1. F6MoV (space group R-3, No. 148), uniaxial [11-20] strain of +1.5%: MACE-MPA-0 (machine-learned potential) volume 14.4 Å³/atom
2. InSb3STe3Se2 (space group Cm): PET-OMAD-S+D3(BJ) (machine-learned potential) formation energy -0.26 eV/atom
3. Zn2STe (space group P3m1), +1.5% uniaxial strain along [0001]: PET-OMat-S (machine-learned potential) volume 25.0 Å³/atom
4. AsAu3Se4 (space group P-43m, No. 215), at the lattice parameters of Ag3AsSe4: HSE06 hybrid DFT theoretical band gap 0.00 eV
5. Ir2Nb3Zr3 (space group R32, No. 155): GGA-PBEsol formation energy -0.43 eV/atom
6. GeS4Sn (space group Pc, No. 7): DFT-LDA (remark: doubtful: it includes the strain energy of another functional's geometry) energy of mixing from SnS2 and GeS2 in the Pna21 structure -5.065 meV/atom
7. Mo2Se6W (space group Cm, No. 8), at 0.5 GPa: GFN1-xTB (tight binding) (remark: doubtful: it relaxed to a cell whose proportions differ from the given one's by over 8%) volume 19.2 Å³/atom
8. MoSSe3Ti (space group P3m1, No. 156), (0001) in-plane biaxial strain of -0.8%: r2SCAN meta-GGA density of states within about 0.2 eV of the Fermi level 0.261 states/eV per atom
9. K3LiO2 (space group Pn-3m): GGA-PBEsol volume 19.0 Å³/atom
10. GaP (space group I4mm, No. 107): mBEEF density of states within about 0.2 eV of the Fermi level 0.345 states/eV per atom, mean Fermi velocity 8.399 10⁵ m/s
11. GaInTiZr (space group P4mm, No. 99): r2SCAN meta-GGA resistivity at 300 K 20.1 μΩ cm
12. Hf3TaV2 (space group P4mm, No. 99): r2SCAN meta-GGA density of states within about 0.4 eV of the Fermi level 1.223 states/eV per atom, highest zone-centre vibration of the computed cell 270.0 cm⁻¹, energy of mixing from Ta2V and Hf2V in the P4/nmm structure 57.74 meV/atom
13. Ba2CdO3 (space group P-3m1, No. 164): DFT-LDA electron effective mass 0.33 m_e
14. RhPt3 (space group Pmmm): vdW-DF-C09 volume 14.7 Å³/atom
15. As2TiVZr2 (space group Immm, No. 71): r2SCAN+D3(BJ)-ATM volume 17.0 Å³/atom
16. Br4Cu2LiRb (space group I222, No. 23): GGA-PBEsol bulk modulus 11 GPa
17. L21 AlCo2Nb: SevenNet-0 (machine-learned potential) formation energy -0.44 eV/atom
18. FeGe3La (space group I4mm, No. 107), (001) biaxial strain, ε∥ = -2.25%, ε⊥ = 0: HSE06 hybrid DFT density of states within about 0.2 eV of the Fermi level 0.312 states/eV per atom, energy relative to the unstrained cell 16.06 meV/atom, mean in-plane stress, positive in tension -6.454 GPa
19. CCdN2 (space group R-3m, No. 166), uniaxial [11-20] strain of -1.5%: BLYP volume 14.2 Å³/atom [observed: unstrained CCdN2 (R-3m): volume 13.10 Å³/atom (diffraction)]
20. SnGe (space group P-3m1), at 4 GPa: HSE06 hybrid DFT volume 27.1 Å³/atom
21. SZn (space group P63mc, No. 186), at 5 GPa: Stillinger-Weber (force field) volume 18.9 Å³/atom [observed: SZn (16-layer polytype, P63mc) at ambient pressure: volume 19.78 Å³/atom (diffraction)]
22. L12 TiPt3 (space group Pm-3m): PBEsol+DMFT theoretical band gap 0.00 eV
23. 4H-CSi, uniaxial [11-20] strain of +1.6%: MEAM (force field) energy relative to the unstrained cell 2.958 meV/atom, uniaxial stress, positive in tension 5.713 GPa
24. F6LiRu (space group P312, No. 149): SevenNet-0 (machine-learned potential) shear modulus (Hill average) 8.50 GPa, Young's modulus (Hill average) 22.76 GPa, elastic constant C11 39.32 GPa, elastic constant C12 17.05 GPa, elastic constant C13 13.43 GPa, elastic constant C33 45.62 GPa